First-principles data

r2SCAN predicts that CuBeScTe$_{3}$ [No. 160] has a ΔH$_{f}$ of -0.73 eV/atom.

HSE06+D3 gives LaBi$_{2}$O$_{4}$Cl [No. 123] a ΔH$_{f}$ of -2.10 eV/atom.

In experiments on KMnCl3 (Pnma), the ordered moment is 3.78 μB (β, for Mn, spiral magnetic structure). r2SCAN+rVV10 predicts that KMnCl$_{3}$ [No. 62] has a site magnetic moment (max.) of 4.37 μB, a volume magnetization μ$_{0M}$ of 0.00 T and an energy change from FM to the most stable non-FM ordering of -2 meV per magnetic atom.

r2SCAN gives Ta$_{2}$Os$_{2}$Si [No. 164] a ΔH$_{f}$ of -0.32 eV/atom.

r2SCAN+U gives CsCoCl$_{4}$ [No. 22] a site magnetic moment (max.) of 2.84 μB, a volume magnetization μ$_{0M}$ of 0.00 T and an energy change from FM to the most stable non-FM ordering of -22 meV per magnetic atom.

PBE gives EuIr$_{5}$P$_{3}$ [No. 63] a mean atomic volume of 16.4 Å^3/atom.

r2SCAN+U gives Fe$_{3}$VO$_{6}$ [No. 12] a total magnetic moment per atom of 0.15 μB/atom.

In the lab, Al2SiO2N2 (beta-sialon, P63/m) shows a band gap of 5.0 eV (ceramic). r2SCAN predicts that Al2SiO2N2 [Pm] has a calculated E$_{g}$ of 3.36 eV.

In experiments on LaOS (Cmce), the volume is 19.43 Å³/atom (diffraction). r2SCAN+rVV10 predicts that LaOS [No. 64] has a mean atomic volume of 19.3 Å^3/atom.

PBE gives H$_{2}$SiB$_{2}$O$_{4}$ [No. 122] a total magnetic moment per atom of 0.00 μB/atom.

r2SCAN predicts that Li$_{3}$Ge$_{2}$Si$_{4}$N$_{9}$ [No. 1] has a total magnetic moment per atom of 0.00 μB/atom.

PBE gives U3IrSb4 [I-42d] a total magnetic moment per atom of 0.67 μB/atom.

r2SCAN+rVV10 gives Cs$_{4}$MoO$_{4}$(O$_{2}$) [No. 5] a ΔH$_{f}$ of -1.86 eV/atom.

Experimentally, LaSb (Fm-3m) has a volume of 34.35 Å³/atom (diffraction). PBE gives LaSb [No. 123] a mean atomic volume of 30.4 Å^3/atom.

r2SCAN gives KSi [No. 217] a theoretical density of 1.01 g/cm3, a decomposition energy (negative if stable) of 167 meV per atom and a cohesive energy of the solid of 2.73 eV/atom.

HSE06 predicts that BaErAgSe$_{3}$ [No. 63] (remark: 4f levels left out) has a calculated direct gap E$_{g}$^dir of 2.35 eV.

r2SCAN+rVV10 predicts that BaAl$_{2}$SiS$_{6}$ [No. 9] has a theoretical density of 3.04 g/cm3, a decomposition energy (negative if stable) of 20 meV per atom and a cohesive energy of the solid of 4.73 eV/atom.

r2SCAN predicts that MnFeSn$_{4}$ [No. 83] has a mean atomic volume of 20.3 Å^3/atom.

r2SCAN predicts that Ca$_{2}$RuTcO$_{6}$ [No. 14] has a mean atomic volume of 11.4 Å^3/atom.

r2SCAN gives LiTaPd$_{2}$ [No. 12] a shear modulus μ of 41 GPa and a Young's modulus of 105 GPa.

In the lab, Li2WO4 (C2/c) shows a volume of 10.36 Å³/atom (diffraction). HSE06 gives Li$_{2}$WO$_{4}$ [No. 13] a mean atomic volume of 10.5 Å^3/atom.

r2SCAN predicts that La$_{2}$Co$_{2}$Te [No. 194] has a mean atomic volume of 25.7 Å^3/atom.

r2SCAN linear response predicts that AgNiF$_{3}$ [No. 167] has a width of the magnon spectrum calculated by linear response of 83 meV, a Weiss constant θ from linear-response J$_{ij}$ of -310 K and a magnon velocity v$_{m}$ calculated by the linear-response method of 29.0 km s⁻¹.

r2SCAN+rVV10 gives Ag$_{8}$Ge [No. 139] a shear modulus μ of 27 GPa and a Young's modulus of 74 GPa.

r2SCAN gives CsAgI$_{3}$ [No. 139] a theoretical density of 4.98 g/cm3, a decomposition energy (negative if stable) of 17 meV per atom, a cohesive energy of the solid of 2.32 eV/atom and a density of states at the Fermi level of 0.09 per eV per atom.

Measurements on V5S4 (I4/m) find a volume of 14.47 Å³/atom (diffraction). LDA gives V$_{5}$S$_{4}$ [No. 87] a mean atomic volume of 13.2 Å^3/atom.

PBEsol+DMFT at 600 K, paramagnetic predicts that V$_{2}$OCl$_{6}$ [No. 12] (double counting: following, kelvin: 600) has a calculated energy gap of the paramagnetic state from dynamical mean-field theory of 0.5 eV, a largest long-lived local moment of the paramagnet along a single axis from dynamical mean-field theory of 1.1 μB and a largest DMFT instantaneous local moment m$_{inst}$ along the spin quantisation axis of 1.70 μB.

r2SCAN+rVV10 gives Mn$_{2}$InAsTe [No. 107] a mean atomic volume of 25.2 Å^3/atom.

PBE predicts that MnCo2RhP2 [Pmn21] has a ΔH$_{f}$ of -0.62 eV/atom.

r2SCAN gives K2PdBr5 [P4/m] a theoretical density of 3.66 g/cm3, a decomposition energy (negative if stable) of 19 meV per atom and a cohesive energy of the solid of 2.75 eV/atom.

PBE gives CsFeCrO$_{4}$ [No. 173] a calculated E$_{g}$ of 0.00 eV.

PBE gives Hf$_{3}$GeO$_{8}$ [No. 3] a ΔH$_{f}$ of -2.94 eV/atom.